DFT results

## NaFeTi3O8 in No. 8
DFT-r2SCAN results
calculated E_CBM − E_VBM over the mesh k-points only (may exceed the true Eg, taken as 0 if below 0.1 eV): 2.10 eV

## Co in No. 225
revPBE results
elastic constant C12: 157.7 GPa
elastic constant C44: 137.7 GPa
largest local spin magnetic moment μ_spin: 1.776 μ_B
polycrystalline Poisson's ratio ν (Hill average): 0.288
vL (polycrystal): 6.077 km/s
shear sound speed (polycrystalline): 3.317 km/s
experimental value: C12 = 160 GPa (298 K), C44 = 92 GPa (298 K), Poisson's ratio = 0.337 (β (fcc), 298 K); Co (P63/mmc): transverse speed of sound = 3000 m/s; Co (cubic close-packed (fcc), nanocrystalline, Fm-3m): ordered moment = 1.8 μB (film, 21.6 nm, for Co, 300 K, SQUID magnetometry); Co (fcc + hcp): longitudinal speed of sound = 5.749 km/s (polycrystal, cast, mixed 33% fcc and 67% hcp)

## PtSSe, two-dimensional structure
LDA+SOC results
remark: doubtful
EA: 5.04 eV

## ordered Hf0.25Ti0.75Si in No. 11, -0.75% uniaxial strain along [100]
MACE-MPA-0 (machine-learned potential) results
elastic strain energy: 0.699 meV per atom
σ_uniaxial (tensile > 0): -1.933 GPa

## CuCo3 in No. 123
DFT-PBEsol results
in-plane Drude plasma frequency: 6.393 eV
Drude plasma energy ħω_p along the c axis: 5.900 eV
ρ × λ (directional average): 6.326 10⁻¹⁶ Ω m²
product of resistivity and electron mean free path in the ab plane: 5.735 10⁻¹⁶ Ω m²
(ρλ)_c: 7.969 10⁻¹⁶ Ω m²
polycrystalline Poisson's ratio ν (Hill average): 0.317

## MoReS4, sheet, +0.8% biaxial strain in its plane
DFT-PBE results
⟨dNN⟩: 2.397 Å
vertical height h between the lowest and highest atoms: 3.235 Å
minimum distance from S to its nearest neighbors: 2.381 Å
largest S–ligand distance in the first coordination shell: 2.470 Å

## Eu3CdO4 in Pm-3m
DFT-HSE06 results
total magnetic moment per atom: 2.60 μB/atom

## La2FeAlO6 in No. 148
SevenNet-0 (machine-learned potential) results
remark: without LO-TO splitting
maximum zone-center phonon frequency (no LO-TO splitting): 678 1/cm